Simulation summary

Formula  Symmetry  Method  Cell volume per atom [A^3/atom]  experiment
KCdGeAs2  P-1  r²SCAN+rVV10  26  volume = 26.13 Å³/atom (173 K, diffraction)
Zn₂Ca₃Ba  P4mm  r²SCAN  33  -